Computed values

## Hg$_{11}$Mg$_4$MoSe$_{16}$ [Fmm2]
r2SCAN+rVV10 results
average volume per atom: 28.0 A^3/atom

## BiIn3Te3 [Cm]
r2SCAN+rVV10 results
average volume per atom: 37.1 A^3/atom

## Be$_{35}$CoSe$_{36}$ [P1]
r2SCAN results
average volume per atom: 18.2 A^3/atom

## NaSr7Cu8O16 [I4/mmm]
r2SCAN+U results
average volume per atom: 13.0 A^3/atom

## ordered Ta$_{2.5}$Nb$_{2.5}$W [C2/m]
r2SCAN results
average volume per atom: 17.6 A^3/atom

## CaGeLa$_2$O$_6$ [P2$_1$/c]
r2SCAN results
average volume per atom: 13.2 A^3/atom

## LaO$_3$Pd [Pnma]
r2SCAN+rVV10 results
average volume per atom: 12.9 A^3/atom
experiment: volume = 12.86 Å³/atom (diffraction)

## B$_2$Ir$_3$Pu [P6/mmm]
r2SCAN results
average volume per atom: 13.5 A^3/atom

## OSZn$_2$ [I$\bar{4}$2d]
r2SCAN+rVV10 results
average volume per atom: 15.1 A^3/atom

## InSb2Se3 [C2/m]
r2SCAN+rVV10 results
average volume per atom: 28.5 A^3/atom

## Mg5CdO6 [C2/m]
r2SCAN results
average volume per atom: 10.0 A^3/atom

## CoGaO$_6$Sr$_3$ [R$\bar{3}$c], treated as non-magnetic
r2SCAN results
average volume per atom: 12.6 A^3/atom

## Li$_2$Mn$_3$O$_{10}$Si$_3$ [C2/c]
r2SCANh results
average volume per atom: 11.1 A^3/atom

## CuLi$_2$O$_8$W$_2$ [P$\bar{1}$]
r2SCAN+U results
average volume per atom: 10.7 A^3/atom
experiment: volume = 10.64 Å³/atom (diffraction)

## Ca$_3$NaO$_6$Ru [R$\bar{3}$c]
r2SCAN results
average volume per atom: 12.4 A^3/atom

## Bi$_{16}$O$_{56}$Ti$_{15}$V [P$\bar{1}$]
r2SCAN results
average volume per atom: 12.8 A^3/atom

## ScHfN2 [R-3m]
r2SCAN results
average volume per atom: 11.5 A^3/atom

## PW$_3$ [I$\bar{4}$2m]
r2SCAN results
average volume per atom: 14.5 A^3/atom

## Lu11HfSb3SiO28 [C2/m]
HSEsol results
average volume per atom: 11.9 A^3/atom

## Ge$_3$MoTi$_4$ [I4/mcm]
r2SCAN results
average volume per atom: 15.7 A^3/atom

## V7Ge [Pm-3]
PBEsol results
average volume per atom: 13.0 A^3/atom

## CaSb2S2F4 [I4/mmm]
r2SCAN results
average volume per atom: 15.7 A^3/atom

## Hf$_5$NSi$_3$ [P6$_3$/mcm]
r2SCAN+rVV10 results
average volume per atom: 16.1 A^3/atom

## Al$_4$Ga$_2$O$_9$ [P$\bar{3}$c1]
r2SCAN+rVV10 results
average volume per atom: 8.8 A^3/atom